| crystal | symmetry | case | expt. | functional | remark | result |
|---|---|---|---|---|---|---|
| NbWSe3Te | P3m1 | Ta substituting for W, 1 in 4 | - | rVV10 | - | energy of substitution -1.02 eV |
| WTaC | P3m1 | (11-20) surface, 9.2 Å film | - | r2SCAN+rVV10 | - | work function 4.07 eV |
| ordered Si0.5Ge0.5 | R-3m | (11-20) surface, 5.9 Å film, hydrogen-capped | Si0.5Ge0.5 (alloy, amorphous): optical gap 1.45 eV (film, hydrogenated a-Si,Ge:H, about 50 at.% Ge, glow discharge, Tauc plot) | DFT-PBEsol | - | calculated electronic band gap 1.40 eV |
| Heusler MnNi2Sb | Fm-3m | (110) surface, 8.4 Å film | - | PET-OMat-S (machine-learned potential) | - | surface energy γ 0.91 J m-2 |
| LiMg2 | P63/mmc | - | - | DFT-PBE | - | mean atomic volume 21.7 Å³/atom |
| zincblende mercury telluride | - | (110) surface, 11.8 Å film | bulk HgTe (F-43m): band gap 0.0 eV (300 K) | DFT-HSE06 | - | calculated electronic band gap 0.90 eV |
| MgFeF4 | Cmmm | (100) surface, 6.7 Å film | - | DFT-PBEsol | - | surface energy γ 0.48 J m-2 |
| MnNb2Si6 | C222 | (001) surface, 13.1 Å film | - | DFT-PBE | - | net spin moment 0.07 μB/atom |
| ordered Hf0.25Ti0.75Si2 | C2 | Ga incorporated on the Si sublattice (Ga_Si) (next to 2 Si and 4 Ti), 1 in 24 | - | DFT-r2SCAN | - | near-Fermi-level density of states (DOS, window half-width ≈ 0.4 eV) 0.247 states/eV per atom |
| Rh6YLaB2 | P4/mmm | - | - | DFT-PBE | - | single-crystal elastic constant C44 57.47 GPa |
| tungsten (W) | Im-3m | (111) surface, 10.1 Å film | - | RPBE | - | near-Fermi-level density of states (DOS, window half-width ≈ 0.2 eV) 0.625 states/eV per atom |
| InAuTe2 | R3m | (11-20) surface, 6.8 Å film | - | DFT-PBEsol | - | CBM depth below vacuum 4.52 eV |
| magnesium tantalate (MgTa2O6) | Pmn2_1 | neutral Mg-site vacancy (V_Mg), 36-atom cell | - | DFT-PBEsol | - | average displacement of first-nearest-neighbor atoms away from the defect site 0.134 angstrom; largest host-atom relaxation distance 0.201 angstrom |
| ordered CdSnAs1.5P0.5 | C2 | - | - | DFT-PBEsol | - | E_form -0.08 eV per atom |
| tungsten dioxide (WO2) | - | (110) slab, about 10 Å thick, with Se for the outermost O | - | DFT-PBE | - | near-Fermi-level density of states (DOS, window half-width ≈ 0.2 eV) 0.406 states/eV per atom |
| TaAlN2O | Cc | (010) surface, 12.2 Å film | - | B3LYP | - | CBM depth below vacuum 3.30 eV |
| GaBP2 | P3m1 | (11-20) surface, 5.2 Å film | - | PET-OMAD-S (machine-learned potential) | - | surface energy γ 0.81 J m-2 |
| ZnScInO4 | R3m | (11-20) surface, 5.1 Å film | - | DFT-PBEsol | - | surface energy γ 1.19 J m-2 |
| TaTiGe2Si2 | C2 | (100) surface, 6.5 Å film | - | DFT-PBE | - | average nearest-neighbor distance ⟨d_NN⟩ 2.596 angstrom; film thickness t from the outermost nuclear positions 4.571 angstrom; minimum nearest-neighbour distance 2.521 angstrom |
| NaBiS2 | R-3m | (11-20) surface, 4.1 Å film | - | PET-OMAD-S (machine-learned potential) | - | surface energy γ 0.32 J m-2 |
| B2NAs | P3m1 | - | - | DFT (LDA) | - | a 2.966 angstrom; c-axis length 4.981 angstrom; mass per unit volume 4.836 g/cm3; average nearest-neighbor distance ⟨d_NN⟩ 1.710 angstrom; avg. distance from As to its 4 NNs 1.958 angstrom |
| ordered Sc0.6In0.2Al0.2N | Imm2 | (010) surface, 4.5 Å film | - | DFT-PBEsol | - | calculated direct band gap 1.123 eV |
| BaSrRu2O6 | Amm2 | - | - | DFT-r2SCAN | - | near-Fermi-level density of states (DOS, window half-width ≈ 0.4 eV) 0.575 states/eV per atom |
| wurtzite gallium arsenide | - | - | GaAs (F-43m): volume 22.59 Å³/atom (diffraction) | DFT-PBEsol | - | mean atomic volume 23.0 Å³/atom |
| Zr3Si3N8 | R3 | - | - | DFT-PBE | doubtful: it includes the strain energy of another functional's geometry | E_form -1.05 eV per atom |
| ZrVF6 | I4/mmm | - | - | DFT-PBEsol | - | a 5.709 angstrom; c-axis length 8.070 angstrom |
| magnesium silicon phosphide (MgSiP2) | R-3m | (10-10) surface, 5.1 Å film | - | DFT-PBE | doubtful | near-Fermi-level density of states (DOS, window half-width ≈ 0.2 eV) 0.257 states/eV per atom |
| Ga2AsSb | R3m | neutral As-on-Sb antisite (site 1 of 2), 32-atom cell, from the pure elements | - | r2SCAN+D3(BJ)-ATM | doubtful: it includes the strain energy of another functional's geometry | energy of formation -0.46 eV |
| Al2Ga3InN6 | P3m1 | neutral interstitial H atom (H_i), 36-atom cell, from the pure elements | - | WC | doubtful: it includes the strain energy of another functional's geometry | energy of formation 1.32 eV |
| scheelite-type calcium selenate | - | N incorporated on the O sublattice (N_O), 1 in 16 | - | HSE06@PBE | doubtful | calculated largest energy gap near the Fermi level 2.798 eV |
| Bi2Mg2Ca | P-3m1 | neutral native Bi interstitial (Bi_i), 30-atom cell | - | vdW-DF-cx | doubtful | total magnetization of the cell 0.271 Bohr magnetons; maximum atom-resolved spin moment 0.047 Bohr magnetons |
| PdAu2 | I4/mmm | (001) surface, 17.8 Å film | - | DFT-PBE | - | surface energy γ 0.92 J m-2 |